Simulation summary

TaTi (Cmmm, #65) by SevenNet-0 (machine-learned potential) → volume per atom 17.7 Å³ per atom
La3Li3Bi2Sb2 (I-4) by PBEsol → volume per atom 24.9 Å³ per atom
AgCu7 (P-6m2, #187) by EAM (force field) → volume per atom 12.6 Å³ per atom
Cs2K2HgSb2 (R-3m) by PET-OMAD-S (machine-learned potential) → volume per atom 48.2 Å³ per atom
CdIn2GeAs4 (I-42m) by r2SCAN → volume per atom 26.9 Å³ per atom
TaRh2 (Cmmm) by PET-OMAD-S (machine-learned potential) → volume per atom 14.7 Å³ per atom
PtFe3 (P6_3/mmc, #194) by PBEsol → volume per atom 12.4 Å³ per atom [lab value: PtFe3 (Pm-3m): volume 14.49 Å³/atom (diffraction)]
BiSc3C (R-3m, #166) by HSEsol → volume per atom 18.4 Å³ per atom